3R-zirconium(II) chloride was studied in rVV10, where its volume equals 22 Å³/atom. In the lab, it shows a volume of 21.33 Å³/atom (diffraction).
Within rev-vdW-DF2, LuSc2In2N5 in Imm2 (remark: doubtful: it includes the strain energy of another functional's geometry) is found to have a formation energy of -1.2 eV/atom.
Within DFT-PBEsol, RbK3Na2P2 in P3m1 is found to have a formation energy of -0.3 eV/atom.
Within DFT (LDA), Rh3Ir in Pm-3m is found to have a calculated band gap of 0.0 eV.
TaAu in P4/mmm (m/n superlattice, m = 3, n = 3) was studied in rMS-RPBEl, where its density of states within about 0.4 eV of the Fermi level equals 0.566 states/eV per atom.
Within r2SCAN+D3(BJ), LuScSe2BrCl in Pmm2 (in the unit cell of LuScS2BrCl) is found to have a mean distance to the nearest neighbour of 2.593 Å and a mean distance from the Se site to its 4 nearest neighbours of 2.681 Å.
Ba2Zn2Sb2O in P63/mmc (on the lattice of Sr2Zn2Sb2O) was studied in HSE12s, where its calculated band gap equals 0.9 eV.
Within DFT-PBEsol, AgAlO2 in P63/mmc (+1.5% biaxial strain in the (11-20) plane) is found to have a volume of 11 Å³/atom. In experiments on unstrained AgAlO2 (P63/mmc), the volume is 11.09 Å³/atom (diffraction).